With PBEsol, we obtain for Cu<sub>2</sub>AlN<sub>2</sub>I (No. 119) a mean atomic volume of 13.1 A^3/atom.
With PET-OMAD-S+D3(BJ) (machine-learned potential), we obtain for RbMg<sub>2</sub>AsSe (No. 119) (-0.5% biaxial strain in the (001) plane) a mean atomic volume of 30.4 A^3/atom.
With rev-vdW-DF2, we obtain for Sb<sub>4</sub>Se<sub>3</sub>Te<sub>3</sub> (No. 12) a mean atomic volume of 29.9 A^3/atom.
Calculations on magnesium osmium hydride (Mg<sub>2</sub>OsH<sub>6</sub>) (No. 225) (-1% biaxial strain in the (111) plane) with SevenNet-0 (machine-learned potential) yield a mean atomic volume of 8.2 A^3/atom.
With PBEsol, we obtain for Al<sub>2</sub>PAs (No. 8) a mean atomic volume of 21.7 A^3/atom.
With SevenNet-l3i5 (machine-learned potential), we obtain for aluminum lead tin oxide (Al<sub>2</sub>PbSnO<sub>6</sub>) (No. 123) a mean atomic volume of 14.0 A^3/atom.
Calculations on indium gallium aluminum oxide (InGa<sub>2</sub>AlO<sub>6</sub>) (No. 146) with revPBE yield a mean atomic volume of 10.7 A^3/atom.
With PBEsol+D3, we obtain for B1 silver(I) chloride a mean atomic volume of 19.8 A^3/atom. In the lab, AgCl (Fm-3m) shows a volume of 21.33 Å³/atom (diffraction).
Calculations on the Sc-Ag compound ScAg<sub>4</sub> (No. 87) (at 4 GPa) with PBEsol yield a mean atomic volume of 16.6 A^3/atom. Experimentally, ScAg4 (I4/m) at ambient pressure has a volume of 17.58 Å³/atom (diffraction).
With PBE+U, we obtain for NaCrGa4O8 (Pmna) a mean atomic volume of 10.8 A^3/atom.
With PBE, we obtain for indium gallium nitride (InGa<sub>3</sub>N<sub>4</sub>) (No. 8) (+3% biaxial strain in the (100) plane) a mean atomic volume of 13.5 A^3/atom.
With PBEsol, we obtain for Cd<sub>2</sub>Zn<sub>2</sub>STe<sub>3</sub> (No. 6) a mean atomic volume of 28.6 A^3/atom.
Calculations on the Sr-Al compound SrAl<sub>4</sub> (No. 139) with PET-MAD-S 1.6 (machine-learned potential) yield a mean atomic volume of 22.2 A^3/atom.
With PBEsol, we obtain for hafnium titanium nickel silicide (HfTi<sub>2</sub>NiSi<sub>4</sub>) (No. 6) (-3% biaxial strain in the (010) plane) a mean atomic volume of 14.0 A^3/atom.
Calculations on In2SeS (P-6m2) with PET-OMAD-S+D3(BJ) (machine-learned potential) yield a mean atomic volume of 26.1 A^3/atom.
With PBEsol, we obtain for titanium tantalum niobium carbide (TiTaNbC<sub>3</sub>) (No. 107) a mean atomic volume of 10.7 A^3/atom.
Calculations on titanium germanide (TiGe) (No. 164) with r²SCAN yield a mean atomic volume of 20.4 A^3/atom.
With PBE, we obtain for La3V3Tl2C2 (P-4m2) a mean atomic volume of 21.3 A^3/atom.
With CHGNet 0.3.0 (machine-learned potential), we obtain for lithium manganese dioxide (LiMnO<sub>2</sub>) (No. 13) a mean atomic volume of 9.7 A^3/atom. As measured, LiMnO2 (Pmmn) has a volume of 9.23 Å³/atom (diffraction).
With r²SCAN, we obtain for tantalum niobium tungsten arsenide (TaNbW<sub>2</sub>As<sub>8</sub>) (No. 8) (-2% biaxial strain in the (100) plane) a mean atomic volume of 17.1 A^3/atom.
Calculations on GaAl<sub>5</sub>P<sub>3</sub>As<sub>3</sub> (No. 156) with PBEsol yield a mean atomic volume of 21.6 A^3/atom.
Calculations on barium lead vanadium selenide (BaPbV<sub>2</sub>Se<sub>6</sub>) (No. 187) (at 2 GPa) with PET-OMat-S (machine-learned potential) yield a mean atomic volume of 23.8 A^3/atom.
With PBEsol, we obtain for lead gallium vanadium oxide (Pb<sub>2</sub>GaVO<sub>6</sub>) (No. 123) (at 8 GPa) a mean atomic volume of 11.4 A^3/atom.
With PBE+U, we obtain for Sr4Sc2Ni2O9 (Fmmm) a mean atomic volume of 15.3 A^3/atom.
With PBEsol, we obtain for the Pd-Au-Sn compound Pd<sub>3</sub>Au<sub>3</sub>Sn<sub>2</sub> (No. 166) a mean atomic volume of 17.1 A^3/atom.
With PBEsol, we obtain for Pb3Zr2S7 (I4/mmm) a mean atomic volume of 24.5 A^3/atom.
With GFN1-xTB (tight binding), we obtain for cubic dititanium carbide (-1.5% biaxial strain in the (001) plane) a mean atomic volume of 12.5 A^3/atom.
With PBE, we obtain for the Ga-Al compound GaAl (No. 164) a mean atomic volume of 17.7 A^3/atom.
Calculations on TiTaSiGe (Pmmm) (+1.5% biaxial strain in the (001) plane) with PBEsol yield a mean atomic volume of 15.7 A^3/atom.
With SevenNet-l3i5 (machine-learned potential), we obtain for yttrium gallium vanadium oxide (Y<sub>2</sub>GaVO<sub>7</sub>) (No. 8) (-1.5% uniaxial strain along [010]) a mean atomic volume of 14.9 A^3/atom.
Calculations on YLuAl2O6 (I-42m) with PBEsol yield a mean atomic volume of 9.9 A^3/atom.
With PBEsol, we obtain for HfZrC2 (P4/mmm) a mean atomic volume of 12.5 A^3/atom.